{"compound": "GaB2N2P", "space_group": "P3m1, No. 156", "method": "r²SCAN+D3(BJ)", "DOS within ~0.4 eV of EF [states/eV per atom]": 0.091}
{"compound": "KH2PO3S", "space_group": "Cm, No. 8", "method": "HSE", "theoretical band gap [eV]": 5.96}
{"compound": "BeHg2Zn2Se5", "space_group": "I-4m2, No. 119", "system": "+1.2% uniaxial strain along [100]", "method": "r²SCAN", "mean atomic volume [Å^3/atom]": 24.1}
{"compound": "LaAl4AgS8", "space_group": "R3m", "method": "GGA-PBEsol", "c13 [GPa]": 40.20, "c33 [GPa]": 131.1, "c44 [GPa]": 25.25, "Poisson's ratio (Voigt–Reuss–Hill average)": 0.288, "longitudinal acoustic velocity (polycrystalline average) [km s⁻¹]": 5.773, "polycrystalline shear wave velocity [km s⁻¹]": 3.150}
{"compound": "Al4SiC4", "space_group": "P6_3mc, No. 186", "system": "+3% uniaxial strain along [1-100]", "method": "r²SCAN", "softest optical mode frequency at q = 0 (negative if unstable) [cm-1]": 84.53}
{"compound": "Ga6AlSb7", "space_group": "I-4m2, No. 119", "method": "PET-OMat-S (machine-learned potential)", "mean atomic volume [Å^3/atom]": 30.0}
{"compound": "GeHfO4", "space_group": "Cmmm, No. 65", "method": "TASK", "CBM effective mass [m_e]": 0.39}
{"compound": "ordered Cd0.6Hg0.4Te", "space_group": "R3m, No. 160", "method": "HSE", "mean atomic volume [Å^3/atom]": 35.3}
{"compound": "TaMo2W3", "space_group": "P4/mmm, No. 123", "system": "on the lattice of TaNb2W3", "method": "HSE", "theoretical band gap [eV]": 0.00}
{"compound": "Ba3Sr4O7", "space_group": "Immm, No. 71", "system": "-1.2% uniaxial strain along [001]", "method": "optB88-vdW", "mean atomic volume [Å^3/atom]": 19.5}
{"compound": "La2InGaO6", "space_group": "R-3, No. 148", "method": "r²SCAN", "formation energy from the elements [eV/atom]": -2.85}
{"compound": "Hf2Sn", "space_group": "Cmmm, No. 65", "method": "GGA-PBEsol", "DOS within ~0.2 eV of EF [states/eV per atom]": 0.654, "GH [GPa]": 54.32, "E_Hill [GPa]": 141.4, "Poisson's ratio (Voigt–Reuss–Hill average)": 0.301, "longitudinal acoustic velocity (polycrystalline average) [km s⁻¹]": 3.901, "polycrystalline shear wave velocity [km s⁻¹]": 2.079}
{"compound": "LaPtSb", "space_group": "P6_3/mmc, No. 194", "method": "SevenNet-0 (machine-learned potential)", "c44 [GPa]": 19.69, "Poisson's ratio (Voigt–Reuss–Hill average)": 0.369, "longitudinal acoustic velocity (polycrystalline average) [km s⁻¹]": 3.450, "polycrystalline shear wave velocity [km s⁻¹]": 1.571, "Debye temperature from elastic wave velocities [K]": 178.0}
{"compound": "4H-silver", "system": "-2.4% uniaxial strain along [11-20]", "method": "HISS", "softest optical mode frequency at q = 0 (negative if unstable) [cm-1]": 40.97}
{"compound": "ordered Ba0.8Ca0.2Te", "space_group": "I4/mmm, No. 139", "method": "HSE", "cell parameter a [Å]": 4.914, "c [Å]": 34.52, "density ρ [g/cm³]": 4.890, "average nearest-neighbour interatomic distance [Å]": 3.377, "minimum first-shell distance around Te [Å]": 3.259, "distance from Te to its farthest first-shell neighbor [Å]": 3.580}
{"compound": "D022 VNi3", "system": "+1.5% biaxial strain in the (001) plane", "method": "PET-OMAD-S (machine-learned potential)", "mean atomic volume [Å^3/atom]": 10.9, "measured": "unstrained VNi3 (I4/mmm): volume = 11.31 Å³/atom (diffraction)"}